Crystal, Symmetry, System, Functional, Remark, Maximum zone-center phonon frequency (no LO-TO splitting) [cm-1], experiment
cubic Cu2Na, No. 227, -, optB88-vdW, without LO-TO splitting, 260, -
wurtzite zinc sulfide, -, -, DFT-LDA, without LO-TO splitting, 365, ZnS (F-43m): highest zone-centre phonon = 276.9 cm⁻¹ (inelastic neutron scattering at room temperature)
tetragonal In3P2Sb, No. 119, -, GGA-PBE, without LO-TO splitting, 289, "In3P2Sb (alloy, F-43m): highest zone-centre phonon = 295 cm⁻¹ (film, room-temperature Raman scattering)"
tetragonal AgAl3, No. 123, fixed CoAl3 cell, GGA-PBE, without LO-TO splitting, 388, -
L10 FeNi, No. 123, -, GGA-PBEsol, without LO-TO splitting, 300, -
trigonal AlInN2, No. 156, "-4.5% strain along the [0001] axis, no transverse cell relaxation", GGA-PBEsol, without LO-TO splitting, 758, -
WN, P-6m2, on the lattice of NbN, PET-OMat-S (machine-learned potential), without LO-TO splitting, 330, -
Ag4LiF5, R-3m, -, SevenNet-0 (machine-learned potential), doubtful: it relaxed to a cell whose proportions differ from the given one's by over 8%; without LO-TO splitting, 335, -
SnBi, Fm-3m, -, DFT-LDA, without LO-TO splitting, 83, -
rhombohedral Bi2S3Sb2Te3, No. 160, -, SevenNet-0+D3(BJ) (machine-learned potential), without LO-TO splitting, 226, -
AlCl3 (aluminum chloride), -, "sheet, +2% in-plane biaxial strain", PET-MAD-S 1.6+D3(BJ) (machine-learned potential), without LO-TO splitting, 478, -
rock-salt hafnium nitride, No. 225, -0.5% (001) biaxial strain, PET-OMat-S (machine-learned potential), without LO-TO splitting, 487, -
trigonal GaInSb2, No. 156, -, GGA-PBEsol, without LO-TO splitting, 204, -
trigonal GeSSe, No. 156, fixed SnSSe cell, PBE+D3(BJ), without LO-TO splitting, 308, -
1T-zirconium diselenide, No. 164, fixed SnSe2 cell, DFT-LDA, without LO-TO splitting, 238, -
monoclinic C4Nb2TaTi, No. 10, "+3.6% strain along the [010] axis, no transverse cell relaxation", PET-MAD-S 1.6 (machine-learned potential), without LO-TO splitting, 663, -
MgTiAgTl, F-43m, -, GGA-PBEsol, without LO-TO splitting, 252, -
B2 cobalt aluminide, No. 221, -0.5% (110) biaxial strain, PET-MAD-S 1.6 (machine-learned potential), without LO-TO splitting, 364, -
GeSi7C8, P3m1, -, GGA-PBE, without LO-TO splitting, 917, -
orthorhombic HfO8TiZr2, No. 21, -0.8% [001] uniaxial strain, PET-OMat-S (machine-learned potential), without LO-TO splitting, 794, -
rhombohedral CdPbSeTe, No. 160, -, RPBE, without LO-TO splitting, 118, -
monoclinic Ni3Sb2Sn2, No. 12, -, PET-OMat-S (machine-learned potential), without LO-TO splitting, 229, -
ScYAl2N4, Pm, -, MACE-MPA-0 (machine-learned potential), without LO-TO splitting, 669, -
TaSe2 (tantalum diselenide), -, "sheet, +2% in-plane uniaxial strain perpendicular to the shortest lattice vector, other dimensions fixed", GGA-PBE, without LO-TO splitting, 248, -